Computed values

compound & symmetry & system & method & remark & result & experimental value \\
\hline
Ta6GaSb & Pm-3, #200 & Nb replacing Ta, site fraction 1/24 & DFT-r2SCAN & - & length of lattice vector a 5.223 Å; average distance from the dopant site to its 14 nearest neighbors 3.040 Å; ΔV/V (per-atom volumes) 0.002 % & - \\
ordered Mg2.5Zn0.5In & C2/m, #12 & - & r²SCAN+SOC & - & density of states N(E) averaged over approximately EF ± 0.4 eV 0.361 states/eV per atom & - \\
ScRh6As4 & P-6m2, #187 & neutral missing As atom (9-fold site), vs. pure elements, 33 atoms/cell & DFT (LDA) & doubtful: it includes the strain energy of another functional's geometry & formation energy E_f 3.00 eV & - \\
Ti4Nb3Pd & Pmmm, #47 & neutral missing Nb atom (site 2 of 2), vs. pure elements, 32 atoms/cell & PET-MAD-S 1.6 (machine-learned potential) & - & formation energy E_f 1.53 eV & - \\
PtNi2 & - & (010)-oriented film, around 11 Å in thickness & DFT (LDA) & - & density of states N(E) averaged over approximately EF ± 0.2 eV 1.639 states/eV per atom; electron spin polarization in an energy window around EF -60.93 %; maximum atom-resolved spin moment 0.730 Bohr magnetons & - \\
Sc2CoAl3 & P6_3/mmc, #194 & neutral antisite Al on the Co sublattice, vs. pure elements, 36 atoms/cell & r²SCAN+rVV10 & doubtful: it includes the strain energy of another functional's geometry & formation energy E_f 0.18 eV & - \\
MgLaPd2Zn & I-4m2, #119 & (100) surface, d_slab = 8.0 Å & DFT-PBEsol & - & specific surface energy 1.17 J/m2 & - \\
H2PbAlO2F3 & P-1 & - & DFT-HSE06 & - & mean atomic volume 11.3 Å3/atom & volume 11.03 Å³/atom (diffraction) \\
IrCo4Ni2 & R3m & (11-20) surface, 6.3 Å film & MACE-MPA-0 (machine-learned potential) & - & specific surface energy 2.39 J/m2 & - \\
ZrTiZnGa & I-4m2, #119 & - & PET-MAD-S 1.6 (machine-learned potential) & - & bulk modulus B 105 GPa & - \\
CdHgZn2Te4 & Pm & I substituting for Te (next to 2 Cd, 1 Hg and 1 Zn), 1 in 16 & DFT-r2SCAN & - & length of lattice vector a 7.469 Å; b lattice parameter 4.491 Å; lattice parameter c 7.727 Å; average distance from the dopant site to its 4 nearest neighbors 3.036 Å; ΔV/V (per-atom volumes) 1.657 % & - \\
kesterite Cu2ZnGeS4 & I-4 & Ca substituting for Zn, 1 in 5 & DFT-PBEsol & - & substitution energy E_sub -1.69 eV & - \\
CoNi3Pt4Se16 & P1 & - & DFT-HSE06 & doubtful: it includes the strain energy of another functional's geometry & E_mix (ref. CoPtSe4 and NiPtSe4, both P1) -15.69 meV/atom & - \\
BaO4 & C2/c, #15 & - & DFT-PBEsol & - & lowest optical-branch frequency at the BZ center (negative for an imaginary mode) 30.80 cm-1 & - \\
bcc Cr & - & substitutional Cu atom, site fraction 1/32 & DFT (LDA) & - & density of states N(E) averaged over approximately EF ± 0.4 eV 0.816 states/eV per atom & - \\
Sr2Zn4AlSn3 & P-4m2, #115 & La replacing Sr, site fraction 1/8 & DFT-r2SCAN & - & length of lattice vector a 4.511 Å; lattice parameter c 11.36 Å; average distance from the dopant site to its 16 nearest neighbors 3.528 Å; ΔV/V (per-atom volumes) -0.282 % & - \\